Calculated properties

DFT-PBEsol run on Zn4Mg2Se3Te3 (space group P3m1, No. 156) finished: mean atomic volume = 26.5 Å³/atom
r2SCAN+D3(BJ) run on ordered Sb2S1.5Se1.5 (space group Pm, No. 6), +1% uniaxial strain along [010] finished: mean atomic volume = 26.1 Å³/atom
PET-OMat-S (machine-learned potential) run on titanium arsenide (space group P6_3/mmc, No. 194), +1% biaxial strain in the (0001) plane finished: mean atomic volume = 17.6 Å³/atom
BLYP run on ordered Sn0.5Si0.5O2 (space group Cmmm, No. 65) finished: mean atomic volume = 10.7 Å³/atom
DFT-r2SCAN run on TlAlSSe (space group R3m), +0.75% biaxial strain in the (0001) plane finished: mean atomic volume = 22.6 Å³/atom
DFT-PBE run on InTlP2 (space group R3m, No. 160), +2% biaxial strain in the (11-20) plane finished: mean atomic volume = 28.3 Å³/atom
PET-OMat-S+D3(BJ) (machine-learned potential) run on wurtzite InP (space group P63mc) finished: mean atomic volume = 25.6 Å³/atom [observed: InP (F-43m): volume = 25.41 Å³/atom (diffraction)]
GFN1-xTB (tight binding) run on wurtzite gallium(III) nitride, +2.4% uniaxial strain along [1-100] finished: mean atomic volume = 13.1 Å³/atom [observed: unstrained GaN (P63mc): volume = 11.52 Å³/atom (diffraction)]
DFT-PBEsol run on Ru3LaSi2 (space group P6/mmm, No. 191), -2.4% biaxial strain in the (0001) plane finished: mean atomic volume = 16.0 Å³/atom [observed: unstrained Ru3LaSi2 (P63/m): volume = 16.55 Å³/atom (diffraction)]
RPBE run on BaMg2Sb2 (space group P-3m1) finished: mean atomic volume = 34.2 Å³/atom [observed: volume = 31.92 Å³/atom (diffraction)]
DFT-PBEsol run on MoSnO5 (space group Amm2, No. 38) finished: mean atomic volume = 13.9 Å³/atom
PET-OMat-S (machine-learned potential) run on CdZnO2 (space group R3m) finished: mean atomic volume = 14.6 Å³/atom
SevenNet-l3i5 (machine-learned potential) run on TaNb2C3 (space group Amm2) finished: mean atomic volume = 11.7 Å³/atom
MACE-MPA-0 (machine-learned potential) run on defect chalcopyrite mercury thiogallate finished: mean atomic volume = 23.9 Å³/atom [observed: volume = 22.21 Å³/atom (diffraction)]
MACE-MPA-0 (machine-learned potential) run on CdTi (space group R-3m, No. 166) finished: mean atomic volume = 19.1 Å³/atom [observed: CdTi (P4/nmm): volume = 18.88 Å³/atom (diffraction)]
vdW-DF2 run on Zn4PbSe5 (space group I4/mmm, No. 139) finished: mean atomic volume = 24.4 Å³/atom